formula & symmetry & case & method & remark & result & experiment \\
\hline
monoclinic Ga$_{3}$Al$_{2}$As$_{3}$Sb$_{2}$ & C2 & Ge on the As site (next to 4 Al), site fraction 1/9 & HSE06 & - & theoretical widest gap near the Fermi level 0.979 eV; theoretical gap between filled and empty levels 0.000 eV & - \\
monoclinic Cs$_{4}$ZnCdSb$_{2}$H$_{2}$ & Pm & - & PBEsol & - & mean distance from Cd to its nearest neighbour 1.842 Å; mean distance from Zn to its nearest neighbour 1.685 Å & - \\
(100)-oriented orthorhombic In$_{2}$AlSb$_{3}$ surface & Pmmn & thickness t = 12.5 Å & SOGGA & - & theoretical band gap 0.0 eV & - \\
monoclinic Ti$_{4}$MoBi & C2/m & - & rev-vdW-DF2 & - & density of states within about 0.4 eV of the Fermi level 0.917 states/eV per atom & - \\
Al$_{2}$PAs & - & film with its surfaces parallel to the (110) planes, approximately 8 Å thick, with Sb on the outermost As sites & HSE06 & - & theoretical band gap 1.7 eV & - \\
orthorhombic Pu$_{2}$RuOsB$_{8}$ & Amm2 & - & AM05 & not the ground state & density of states within about 0.4 eV of the Fermi level 0.893 states/eV per atom; spin polarisation near the Fermi level 70.13 %; largest spin moment on one atom 4.467 μB & - \\
cubic SrTiO3 & Pm-3m & Ba substituting for Sr, 1 in 8 & r2SCAN & doubtful: a reported test of magnetic order or of stability may not show what is said of it & mean distance from the doped site to its 12 nearest neighbours 2.806 Å & - \\
HfPt4In & P21/m & Co substituting for Pt (next to 3 Hf, 1 In and 8 Pt), 1 in 16 & PBEsol+DMFT & - & largest lasting moment of a d shell in the paramagnet 1.350 μB; largest instantaneous moment of a d shell 1.740 μB & - \\
(11-20)-oriented rhombohedral ZrTiPt$_{2}$Si$_{2}$ surface & R3m & thickness t = 4.2 Å & r2SCAN & - & surface energy 2.1 J/m² & - \\
rhombohedral GeSi$_{6}$ & R-3m & Al on the Ge site, site fraction 1/8 & PBEsol & - & theoretical gap between filled and empty levels 0.000 eV & - \\
tetragonal BaSrCa$_{4}$P$_{2}$Sb$_{2}$ & I4mm & - & r2SCAN & - & elastic Debye temperature 196.7 K & - \\
kesterite copper zinc germanium sulfide & I-4 & B on the Ge site, site fraction 1/4 & HSE06 & - & theoretical widest gap near the Fermi level 2.038 eV; theoretical gap between filled and empty levels 0.000 eV & undoped Cu2ZnGeS4 (I-4): band gap = 2.07 eV (300 K, optical transmission) \\